Computed values

Within DFT-PBE, NbMoS3Se (space group P-6m2) (remark: doubtful: it includes the strain energy of another functional's geometry) is found to have an E_form of -0.88 eV per atom.

Within DFT-PBEsol, MgCd4Te5 (space group I-4m2) is found to have an E_form of -0.47 eV per atom.

Within rev-vdW-DF2, WMo3S4Se4 (space group P3m1) (+3.6% shear strain between [11-20] and [1-100]) (remark: doubtful: the gap is so narrow that the bands may be inverted) is found to have a directional harmonic mean hole mass ⟨1/m_h*⟩⁻¹ of 1.132 mₑ.

Within GW (G0W0@PBE), Al2SeS (space group Pmn2_1) is found to have a theoretical energy band gap of 2.74 eV.

Nb3Zr2C2N3 (space group R3m) ((11-20) biaxial strain, ε = +1%) was studied in DFT-PBEsol, where its mean atomic volume equals 11.4 Å³/atom.

TaZrCN (space group R3m) was studied in DFT-PBE, where its near-Fermi-level density of states (DOS, window half-width ≈ 0.2 eV) equals 0.302 states/eV per atom and its average Fermi velocity equals 7.420 10⁵ m/s.

Os2P2NCl (space group Pc) (uniaxial strain ∥ [010]: -2.25%) was studied in SevenNet-l3i5 (machine-learned potential), where its strain energy equals 3.639 meV/atom and its uniaxial tensile stress (negative in compression) equals -3.094 GPa.

Within DFT (LDA), Mo2SSeTe2 (space group P3m1) is found to have a theoretical energy band gap of 0.21 eV.

Co2PtAl2 (space group I4/mmm) (on the lattice of Co2CuAl2) was studied in DFT-PBE, where its orientation-averaged ρλ product equals 9.925 10⁻¹⁶ Ω m², its product of resistivity and electron mean free path in the ab plane equals 8.431 10⁻¹⁶ Ω m² and its ρλ product along [001] equals 15.37 10⁻¹⁶ Ω m².

A 2D form of CoC2N2S2 was studied in r2SCAN+rVV10, where its net magnetization equals 0.14 Bohr magnetons per atom.

Within PBE+D3, rock-salt NaF (space group Fm-3m) (remark: without LO-TO splitting) is found to have a highest optical phonon frequency at Γ of 245 1/cm. In experiments on NaF (Fm-3m), the highest zone-centre phonon is 250.5 cm⁻¹.

Within DFT (r2SCAN), ZrTi2Ba3O9 (space group Cmmm) ((001) biaxial strain, ε = -1.6%) is found to have a theoretical energy band gap of 2.51 eV.